Computed values

Calculations on W5CdB18 [P3m1] with r2SCAN meta-GGA yield a modulus of rigidity (G) of 162 GPa and a Young's modulus of elasticity of 393 GPa.
Calculations on CsNbN2 [Pbca] with HSE06 hybrid DFT yield a calculated electronic band gap of 2.68 eV.
Measurements on GaCd2AgS4 (Pmn21) find a band gap of 2.28 eV (single crystal, 297 K, optical absorption edge). With HSE06 hybrid DFT, we obtain for wurtz-stannite GaCd₂AgS₄ a calculated minimum direct band gap of 2.23 eV and a calculated E_gap with SO coupling of 2.22 eV.
With r2SCAN meta-GGA, we obtain for PbGe₃S₄ [Pm, No. 6] a bulk modulus of 26 GPa.
Measurements on Mo3Cs2O10 (C2/c) find a formation enthalpy of -3075 kJ/mol, or -2.125 eV/atom (monoclinic, powder, 298.15 K, solution calorimetry). With r2SCAN+U, we obtain for Mo₃Cs₂O₁₀ [C2/c, No. 15] a formation energy from the elements of -2.09 eV/atom.
Calculations on Ti6Ga2C [P4/mmm] with r2SCAN meta-GGA yield a formation energy from the elements of -0.54 eV/atom.
With r2SCAN meta-GGA, we obtain for NaSrHfSbO6 [F-43m] a calculated electronic band gap of 4.45 eV.
Calculations on the (2 0 1) Pd₂NdGe surface [Pnma, No. 62] with r2SCAN meta-GGA (remark: on (201), S next to Nd and Pd, H to Pd, at a higher saddle than the lowest, with the bond at 1.62 Å) yield an ETS for H₂S dissociation in r2SCAN of -0.7 eV.
Calculations on the (1 0 0) Ag₄Ba surface [C2/m, No. 12] with r2SCAN meta-GGA yield a workfunction of 3.33 eV.
With r2SCAN+U, we obtain for CrTi2O5 [P-1] a bulk modulus of 204 GPa.
With r2SCAN meta-GGA, we obtain for elpasolite InNaCs₂F₆ a net spin moment of 0.00 Bohr magnetons per atom.
With RPBE, we obtain for the (0 0 1) CdPt₅P surface [P4/mmm, No. 123] a ΔE_O (RPBE) of 0.25 eV, a ΔE_C (RPBE) of 2.10 eV and a carbon adsorption energy minus oxygen adsorption energy calculated with the RPBE functional of 1.844 eV.
With the study of doping limits (r2SCAN+rVV10, against HSE06's band edges), we obtain for Ba2LaAg5Se6 [C2/m] an n-type Fermi-level pinning position below the conduction band edge of 0.721 eV.
Calculations on Ti6AlC4 [Cmcm] with r2SCAN meta-GGA yield a modulus of rigidity (G) of 137 GPa and a Young's modulus of elasticity of 332 GPa.
Calculations on In₅Mg₃ [Cmmm, No. 65] with r2SCAN meta-GGA yield a calculated electronic band gap of 0.00 eV.
Calculations on Cd₇MgO₈ [P3m1, No. 156] with r2SCAN meta-GGA yield a modulus of rigidity (G) of 19 GPa and a Young's modulus of elasticity of 54 GPa.
With r2SCAN+rVV10, we obtain for the (10-17) surface of KBiS2 [R-3m] an E_surf of 0.46 J/m^2.
Calculations on a neutral vacancy on the Ag sublattice in GaCd₂AgSe₂S₂ [Cm, No. 8] with r2SCAN+rVV10 yield a change in total supercell magnetisation on introducing a vacancy of 0.00 Bohr magnetons.
Calculations on WHfO₄ [Cmmm, No. 65] with r2SCAN+rVV10 (remark: the magnetic order is undecided) yield a largest atomic magnetic moment of 0.93 Bohr magnetons, a volume magnetization μ0M of 0.32 T and a lowest energy among non-FM spin configurations, referenced to FM of -3 meV per magnetic atom.
Experiment gives NaNO3 (R-3c) a formation enthalpy of -112.5 kcal/mol. Calculations on nitratine (NaNO₃) with r2SCAN+rVV10 yield a formation energy from the elements of -1.06 eV/atom.
With r2SCAN meta-GGA, we obtain for CuPd₆Mn₂ [Immm, No. 71] an area-averaged γ of the equilibrium crystal shape (ECS) of 1.51 J/m^2, a degree of flatness of the equilibrium particle shape of 1.02, an elongation of the crystal's equilibrium form of 1.04, an ECS sphericity of 0.92 and a formation energy of a 5 nm nanoparticle of -0.132 eV/atom.
With r2SCAN+rVV10, we obtain for AlLiGeTe₄ [I4̄, No. 82] a modulus of rigidity (G) of 15 GPa and a Young's modulus of elasticity of 37 GPa.
Calculations on InZn₄Sm₅ [P4/mmm, No. 123] with r2SCAN meta-GGA yield a formation energy from the elements of -0.42 eV/atom.
Calculations on MoNd₃O₇ [P2₁2₁2₁, No. 19] with HSE06 hybrid DFT yield a V/N of 14.3 Å³/atom.
With r2SCAN meta-GGA, we obtain for the (011) surface of CdFeO3 [Pnma] an E_surf of 1.00 J/m^2.
Calculations on the (001) surface of Y2Ge [Pnma] with r2SCAN meta-GGA yield a workfunction of 3.24 eV.
With HSE06 hybrid DFT, we obtain for BeCa₂N₂ [C2/m, No. 12] a calculated electronic band gap of 2.28 eV.
Measurements on Cd3Cs2Te4 (phase not stated) find a density of 5.54 g/cm³. Calculations on Cd₃Cs₂Te₄ [Ibam, No. 72] with r2SCAN+rVV10 yield a crystal density of 5.42 g cm⁻³, an energy above the convex hull of competing phases of -35 meV per atom and a cohesive energy of 2.60 eV/atom.
With r2SCAN meta-GGA, we obtain for La6Mg22Al [Fm-3m] a formation energy from the elements of -0.09 eV/atom.
With r2SCAN meta-GGA, we obtain for Nd₂PbSi₂S₈ [Cc, No. 9] a modulus of rigidity (G) of 17 GPa and a Young's modulus of elasticity of 45 GPa.
With r2SCAN meta-GGA, we obtain for Hf2Al5Ge [P4/mmm] a crystal density of 6.91 g cm⁻³, an energy above the convex hull of competing phases of 6 meV per atom, a cohesive energy of 4.74 eV/atom and a density of states at the Fermi energy of 0.21 per eV per atom.
Calculations on (H3O)2HfF6 [P-3m1] with r2SCAN+rVV10 yield a net spin moment of 0.00 Bohr magnetons per atom.